Simulation summary

With r2SCAN meta-GGA, we obtain for LaSbO in C2/m a volume of 23.8 Å³/atom.
With r2SCAN meta-GGA, we obtain for Sc2ZrTiN4 in P2/m, no. 10 a volume of 11.0 Å³/atom.
Calculations on Sc4CuZnGa2 in R-3m with r2SCAN meta-GGA yield a volume of 18.2 Å³/atom.
Calculations on FeRh4Al5 in P4/mmm, no. 123 with r2SCAN meta-GGA yield a volume of 12.8 Å³/atom.
With r2SCAN meta-GGA, we obtain for TiNbB4 in P6/mmm a volume of 8.9 Å³/atom.
Calculations on Lu4CoCl5 in C2/m, no. 12 with r2SCAN+rVV10 yield a volume of 24.3 Å³/atom.
Calculations on MnC4N6 (manganese(II) dicyanamide) in P42/mnm, no. 136 with r2SCAN meta-GGA yield a volume of 16.6 Å³/atom. As measured, MnC4N6 (Pnnm) has a volume of 15.27 Å³/atom (123 K, diffraction).
With r2SCAN meta-GGA, we obtain for Sc3SiTe2 in C2/m, no. 12 a volume of 23.9 Å³/atom.
With r2SCAN meta-GGA, we obtain for Cu2ZrTeSeS in C2/m, no. 12 a volume of 21.2 Å³/atom.
Calculations on BaSrCaWO6 in Cm, no. 8 with r2SCAN meta-GGA yield a volume of 14.4 Å³/atom.
Calculations on SrIn4Ga in Cmcm, no. 63 with r2SCAN meta-GGA yield a volume of 26.7 Å³/atom.
Calculations on ZrAu5 in P-62m, no. 189 with r2SCAN meta-GGA yield a volume of 18.1 Å³/atom.
With r2SCAN meta-GGA, we obtain for Sc4PtGaO in Cmcm, no. 63 a volume of 18.1 Å³/atom.
With r2SCAN meta-GGA, we obtain for Sc2Mn3Fe in Cmcm a volume of 16.0 Å³/atom.
Calculations on Hf3Ni12Ga in P4/mmm, no. 123 with r2SCAN meta-GGA yield a volume of 12.2 Å³/atom.
With r2SCAN meta-GGA, we obtain for Y3CuAu2Cd2In in Amm2, no. 38 a volume of 21.9 Å³/atom.
Calculations on AgMgIn2Te4 in Fmm2 with r2SCAN+rVV10 yield a volume of 34.1 Å³/atom.
Calculations on CaZn11Si in C2/m, no. 12 with r2SCAN meta-GGA yield a volume of 15.4 Å³/atom.
With r2SCAN meta-GGA, we obtain for Sr2Au3InAl4 in P-4m2 a volume of 21.9 Å³/atom.
With r2SCAN meta-GGA, we obtain for La2Ru3B5 in C2, no. 5 a volume of 14.4 Å³/atom.
With r2SCAN meta-GGA, we obtain for orthorhombic TmRh4B4 a volume of 11.5 Å³/atom.
Calculations on AgScSn2Te4 in P2/m with r2SCAN+rVV10 yield a volume of 28.9 Å³/atom.
With r2SCAN meta-GGA, we obtain for Cs4Ca3F10 in I4/mmm, no. 139 a volume of 19.7 Å³/atom.
Calculations on TlSr4Fe2O9 in Fmm2, no. 42 with r2SCAN+U yield a volume of 13.7 Å³/atom.